Computed values

r2SCAN run on AgS4Zr2 in Fd-3m, no. 227, Cl_S center, sublattice concentration 1/32 finished: a = 10.73 Å, average distance from the dopant site to its 4 nearest neighbors = 2.785 Å, ΔV_atom/V_atom = 0.248 %
r2SCAN run on La3Y5S8 in R-3m, P substituting for S (next to 2 La and 4 Y), 1 in 16 finished: a = 7.991 Å, unit-cell parameter c = 19.84 Å, average distance from the dopant site to its 6 nearest neighbors = 2.799 Å, ΔV_atom/V_atom = 0.621 %
HSE06 run on AsCaK in P4/nmm, no. 129 finished: a = 5.117 Å, unit-cell parameter c = 7.706 Å, mass per unit volume = 2.537 g/cc, average nearest-neighbor distance ⟨d_NN⟩ = 3.078 Å, average bond length from As to its 5 closest atoms = 3.030 Å
r2SCAN run on cubic scandia in Ia-3, no. 206, Ca_Sc center (site 1 of 2), sublattice concentration 1/16 finished: a = 9.885 Å, average distance from the dopant site to its 6 nearest neighbors = 2.297 Å, ΔV_atom/V_atom = 1.522 %
PBEsol run on Pb5SSe4 in I4/m, Sb substituting for Pb (next to 2 S and 4 Se), 1 in 15 finished: a = 9.560 Å, unit-cell parameter c = 6.079 Å, average distance from the dopant site to its 6 nearest neighbors = 2.906 Å, ΔV_atom/V_atom = -0.289 %
r2SCAN+D3(BJ) run on 4H(a)-tantalum diselenide, Br_Se center (site 1 of 4), sublattice concentration 1/24 finished: a = 3.447 Å, unit-cell parameter c = 25.67 Å, average distance from the dopant site to its 3 nearest neighbors = 2.676 Å, ΔV_atom/V_atom = -0.058 %
PBEsol run on ordered In0.125Ga0.875Sb in Pmm2, no. 25 finished: a = 4.361 Å, unit cell dimension b = 8.739 Å, unit-cell parameter c = 12.30 Å
r2SCAN run on CGe5Si4Sn2 in R3, no. 146, Sb_Sn center (next to 4 Ge), 12.5% Sb-doped finished: a = 6.721 Å, unit-cell parameter c = 19.51 Å, average distance from the dopant site to its 4 nearest neighbors = 2.557 Å, ΔV_atom/V_atom = 0.203 %
r2SCAN run on hexagonal InGaO3 in P63/mmc, Co substituting for Ga, 1 in 8 finished: a = 3.321 Å, unit-cell parameter c = 12.06 Å, average distance from the dopant site to its 5 nearest neighbors = 1.947 Å, ΔV_atom/V_atom = 0.133 %
PBEsol run on NSb2Sr4, (100) film, ~10 Å thick, indexed on the ordered crystal's axes finished: a = 5.023 Å, unit cell dimension b = 16.82 Å, average nearest-neighbor distance ⟨d_NN⟩ = 2.798 Å, geometric thickness (center to center of the outermost atoms) = 7.887 Å
r2SCAN run on Ni4AuAl3 in P4/mmm, Zn substituting for Al (site 1 of 3), 1 in 12 finished: a = 3.884 Å, unit-cell parameter c = 6.502 Å, average distance from the dopant site to its 8 nearest neighbors = 2.457 Å, ΔV_atom/V_atom = -0.103 %
r2SCAN run on trirutile magnesium tantalate, Ru_Ta center, sublattice concentration 1/8 finished: a = 4.713 Å, unit-cell parameter c = 9.166 Å, average distance from the dopant site to its 6 nearest neighbors = 1.956 Å, ΔV_atom/V_atom = -0.753 %
r2SCAN run on GeKLaSe4 in P21, no. 4, Br_Se center (site 4 of 4), sublattice concentration 1/16 finished: a = 7.003 Å, unit cell dimension b = 7.191 Å, unit-cell parameter c = 9.034 Å, mean distance between the dopant and the closest atom = 2.897 Å, ΔV_atom/V_atom = 1.350 %
r2SCAN run on enargite AsCu3S4, Bi_As center, sublattice concentration 1/4 finished: a = 7.450 Å, unit cell dimension b = 6.466 Å, unit-cell parameter c = 6.190 Å, average distance from the dopant site to its 4 nearest neighbors = 2.580 Å, ΔV_atom/V_atom = 2.997 %
HSE06 run on NaH4O2I in P-1, Te substituting for I, 1 in 6 finished: a = 6.013 Å, unit cell dimension b = 7.248 Å, unit-cell parameter c = 7.098 Å, average distance from the dopant site to its 4 nearest neighbors = 2.698 Å, ΔV_atom/V_atom = 0.001 %
r2SCAN run on CuAu-ordered copper indium sulfide, O_S center, sublattice concentration 1/16 finished: a = 3.902 Å, unit-cell parameter c = 5.434 Å, average distance from the dopant site to its 4 nearest neighbors = 2.172 Å, ΔV_atom/V_atom = -2.490 %
r2SCAN run on Si7Ge2Sn5 in Cm finished: a = 7.207 Å, unit cell dimension b = 4.161 Å, unit-cell parameter c = 23.93 Å
r2SCAN run on rock salt hafnium mononitride in Fm-3m, no. 225 finished: a = 4.525 Å [expt.: a = 4.51 Å (cubic, powder)]
r2SCAN run on Ti2Sn in P63/mmc, Mg substituting for Sn, 1 in 12 finished: a = 4.725 Å, unit-cell parameter c = 5.633 Å, average distance from the dopant site to its 11 nearest neighbors = 2.940 Å, ΔV_atom/V_atom = 0.051 %
r2SCAN run on alpha-germanium monotelluride in R3m, no. 160 finished: a = 4.187 Å, unit-cell parameter c = 11.11 Å [expt.: a = 4.173, c = 10.691 Å (300 K, diffraction)]
PBEsol run on Bi2PdSn6 in P31m, no. 157, Pb_Bi center, sublattice concentration 1/6 finished: a = 8.161 Å, unit-cell parameter c = 4.153 Å, average distance from the dopant site to its 9 nearest neighbors = 3.312 Å, ΔV_atom/V_atom = -0.148 %
r2SCAN run on CuInPd4 in C2/m, no. 12 finished: a = 8.887 Å, unit cell dimension b = 3.816 Å, unit-cell parameter c = 5.653 Å, mass per unit volume = 11.04 g/cc, average nearest-neighbor distance ⟨d_NN⟩ = 2.721 Å, conventional unit-cell parameter β = 108.7 degrees
r2SCAN run on Al2RhTa in P4/mmm, no. 123 finished: a = 2.927 Å, unit-cell parameter c = 6.927 Å, mass per unit volume = 9.450 g/cc, average nearest-neighbor distance ⟨d_NN⟩ = 2.630 Å, minimum nearest-neighbour distance = 2.554 Å
r2SCAN run on GaSnTi4 in P-6m2, no. 187 finished: a = 4.622 Å, unit-cell parameter c = 5.552 Å
r2SCAN run on AlC2TaTi2 in P-3m1, no. 164, Cd_Al center, 25% Cd-doped finished: a = 3.087 Å, unit-cell parameter c = 18.91 Å, average distance from the dopant site to its 12 nearest neighbors = 3.075 Å, ΔV_atom/V_atom = 1.524 %
r2SCAN run on FeSi in Pm-3m, Mo substituting for Fe, 1 in 16 finished: a = 2.750 Å, average distance from the dopant site to its 8 nearest neighbors = 2.432 Å, ΔV_atom/V_atom = 2.485 %
r2SCAN run on B2CaInO6 in R-3, no. 148, Ga_In center, sublattice concentration 1/4 finished: a = 4.875 Å, unit-cell parameter c = 16.43 Å, average distance from the dopant site to its 6 nearest neighbors = 2.004 Å, ΔV_atom/V_atom = -2.287 %
r2SCAN run on Li8NbO6 in R-3, N substituting for O, 16.7% N finished: a = 5.455 Å, unit-cell parameter c = 15.28 Å, average distance from the dopant site to its 7 nearest neighbors = 2.053 Å, ΔV_atom/V_atom = 1.377 %
HSE06 run on orthorhombic perovskite strontium hafnate in Pnma, no. 62, P_O center (site 1 of 2), sublattice concentration 1/24 finished: a = 5.783 Å, unit cell dimension b = 8.470 Å, unit-cell parameter c = 5.777 Å, average distance from the dopant site to its 2 nearest neighbors = 2.468 Å, ΔV_atom/V_atom = 3.660 %
r2SCAN run on HfO4Sn in Pmn21, no. 31, N_O center (next to 2 Hf and 1 Sn), 12.5% N-doped finished: a = 3.231 Å, unit cell dimension b = 9.629 Å, unit-cell parameter c = 4.812 Å, average distance from the dopant site to its 3 nearest neighbors = 2.151 Å, ΔV_atom/V_atom = 1.582 %
r2SCAN run on AgAs2 in P21/c, no. 14 finished: a = 6.417 Å, unit cell dimension b = 5.492 Å, unit-cell parameter c = 8.442 Å
PBEsol run on AuLiS2 in C2/m, no. 12, P_S center, 5.56% P-doped (remark: doubtful) finished: a = 7.732 Å